DFT results

With RS-DDH, we obtain for KRb4CuO2Se (space group P4/mmm) a calculated E_g (direct) of 3.297 eV. Calculations on thortveitite-type Sc2Si2O7 (+2.4% (001) biaxial strain) with r2SCAN yield an average volume per atom of 11.8 Å³ per atom. In the lab, unstrained Sc2Si2O7 (C2/m) shows a volume of 11.47 Å³/atom (diffraction). With PBEsol, we obtain for ordered BaS0.25Se0.75 (space group Cmmm, no. 65) a lowest zone-centre optic mode frequency (negative when imaginary) of 54.47 cm^-1, an average high-frequency dielectric constant of 5.376 and a n_∞ (orientational average) of 2.319. With r2SCAN+D3(BJ)-ATM, we obtain for BaAu2O4 (space group I4_1/a, no. 88) (under uniaxial strain of +1.2% in the [001] direction) (remark: without LO-TO splitting) a highest phonon wavenumber at q = 0 (without LO–TO splitting) of 618 cm^-1. Calculations on Pt4InSn7 (space group P-43m, no. 215) with PET-OMAD-S (machine-learned potential) yield a S-wave velocity of the polycrystalline material of 1.241 km/s and a θ_D from elastic constants of 149.2 K. With r2SCAN, we obtain for Ta2O5 (space group Cmmm, no. 65) (shear strain of +3% between the [001] and [100] directions) (remark: doubtful: two programs disagree under PBEsol) a static dielectric constant κ of 315.0. Measurements on unstrained Ta2O5 (phase not stated) find a static permittivity of 27 (293 K). Calculations on monoclinic In2Ge2O7 (shear strain of +1.2% between the [100] and [010] directions) with PBEsol yield a ΔE vs. the undeformed cell of 0.280 meV atom⁻¹ and a shear stress of 0.575 GPa. Calculations on Li2RaSiSe4 (space group I-42m, no. 121) with MS0 yield a ΔH_f of -1.30 eV/atom. Calculations on CoCuAg8 (space group Cmmm, no. 65) with r2SCAN+rVV10 (remark: not the ground state) yield an average volume per atom of 15.9 Å³ per atom. Calculations on Cd2YBiO6 (space group R3) with LDA (remark: doubtful: it includes the strain energy of another functional's geometry) yield a ΔH_f of -1.93 eV/atom. With HSE06, we obtain for LiCu2VSe4 (space group P-42m) a calculated E_g (direct) of 1.794 eV. With r2SCAN, we obtain for Rb2TaSCl5 (space group I4mm, no. 107) a ΔH_f of -1.88 eV/atom. With HSE06, we obtain for α-ThSi2-type LaSi2 a density of electronic states g(E) within roughly 0.2 eV on either side of the Fermi level of 0.334 states/eV per atom. With PBEsol, we obtain for SbP3 (space group R3, no. 146) a lowest zone-centre optic mode frequency (negative when imaginary) of 128.6 cm^-1, an average lattice thermal conductivity at 300 K of 6.915 W/(m·K), a basal-plane (⊥ c) lattice thermal conductivity at T = 300 K of 6.834 W/(m·K), a c-axis phonon thermal conductivity κ_ph at T = 300 K of 7.076 W/(m·K) and a directionally averaged lattice thermal conductivity at 300 K without isotope scattering of 6.936 W/(m·K). Calculations on Hf2N2S (space group P-3m1) with r2SCAN yield an average volume per atom of 14.1 Å³ per atom. With PBEsol, we obtain for alpha-Li3BN2 (under 5 GPa pressure) a calculated electronic band gap of 3.50 eV. Calculations on ZrMoSe3Te (space group P3m1, no. 156) (shear strain of +1.5% between the [1-100] and [0001] directions) with BEEF-vdW yield a density of electronic states g(E) within roughly 0.2 eV on either side of the Fermi level of 0.337 states/eV per atom, a ΔE vs. the undeformed cell of 0.065 meV atom⁻¹ and a shear stress of 0.051 GPa. With PET-OMAD-S (machine-learned potential), we obtain for Sc2S3 (space group C2/c, no. 15) a Voigt–Reuss–Hill shear modulus of 42.36 GPa, a Hill Young's modulus E_H of 103.2 GPa, a polycrystalline Poisson's ratio ν (Hill average) of 0.218, a longitudinal acoustic velocity (polycrystalline average) of 6.232 km/s, a S-wave velocity of the polycrystalline material of 3.743 km/s and a θ_D from elastic constants of 450.8 K. Calculations on Cs3RbLi2P2 (space group Pm, no. 6) (under uniaxial strain of +1.5% in the [100] direction) with PET-OMAD-S (machine-learned potential) yield an average volume per atom of 33.1 Å³ per atom. With LDA, we obtain for VTe2 (space group P-3m1) (remark: doubtful) an average volume per atom of 22.6 Å³ per atom. Experimentally, VTe2 (C2/m) has a volume of 24.47 Å³/atom (diffraction). Calculations on H3F2 (space group P1, no. 1) (under 6 GPa pressure) with LDA yield an average volume per atom of 6.6 Å³ per atom. Calculations on NiCN2 (space group P-6m2) with r2SCAN yield a largest atomic spin magnetic moment of 1.547 μB. With r2SCAN, we obtain for Mg2CdZnTe4 (space group P-4m2, no. 115) (under 6 GPa pressure) (remark: doubtful: two programs disagree under PBEsol) a birefringence (n_e − n_o) of -0.012. With PBEsol, we obtain for InAl3Ga2N6 (space group Cm, no. 8) an average volume per atom of 11.5 Å³ per atom. Calculations on Ba2CaPbSe4 (space group P2/m, no. 10) with r2SCAN+rVV10 (remark: doubtful) yield a hole effective mass (harmonic mean over directions) of 0.594 m_0. With HSE06, we obtain for Cu4LiI5 (space group R-3m, no. 166) a ΔH_f of -0.45 eV/atom. With r2SCAN, we obtain for LuN (space group F-43m, no. 216) (remark: without LO-TO splitting) a highest phonon wavenumber at q = 0 (without LO–TO splitting) of 476 cm^-1. As measured, LuN (Fm-3m) has a highest zone-centre phonon of 273 cm⁻¹ (film, far-infrared FTIR). With HSE12, we obtain for MnPt3Ga2 (space group P-3m1) (remark: not the ground state) a lowest zone-centre optic mode frequency (negative when imaginary) of 74.24 cm^-1. With LDA, we obtain for wurtzite ZnO (space group P6_3mc, no. 186) (remark: without LO-TO splitting) a highest phonon wavenumber at q = 0 (without LO–TO splitting) of 555 cm^-1. Experimentally, ZnO (P63mc) has a highest zone-centre phonon of 552 cm⁻¹ (the silent B1 mode, at 10 K, by inelastic neutron scattering, on a single crystal). With PET-MAD-S 1.6 (machine-learned potential), we obtain for Ga3Al3P4Bi2 (space group Pmm2, no. 25) a Voigt–Reuss–Hill shear modulus of 37.71 GPa, a Hill Young's modulus E_H of 94.73 GPa, a polycrystalline Poisson's ratio ν (Hill average) of 0.256, a longitudinal acoustic velocity (polycrystalline average) of 4.861 km/s, a S-wave velocity of the polycrystalline material of 2.784 km/s and a θ_D from elastic constants of 320.8 K. Calculations on InAl4SbAs4 (space group R3m, no. 160) (+0.5% (11-20) biaxial strain) with r2SCAN yield a calculated E_g (direct) of 0.977 eV. Calculations on Mn8CN (space group Fm-3m) with HSE06 (remark: without LO-TO splitting) yield a highest phonon wavenumber at q = 0 (without LO–TO splitting) of 560 cm^-1.